Calculated properties

SOGGA11 run on Ti8Co [I4/mmm], at 12 GPa finished: mean atomic volume = 16 Å^3/atom
HISS run on NbMnAl [P6_3/mmc], ferromagnetic (remark: doubtful) finished: mean atomic volume = 17 Å^3/atom
MACE-MPA-0 (machine-learned potential) run on TaTi3C2Si2 [Pmm2], at p = 9 GPa finished: mean atomic volume = 13 Å^3/atom
r2SCAN-L run on hexagonal WN [P-6m2], uniaxial strain ∥ [0001]: +1.5% finished: mean atomic volume = 10 Å^3/atom; vs expt.: unstrained WN (P-6m2): volume = 10.23 Å³/atom (diffraction)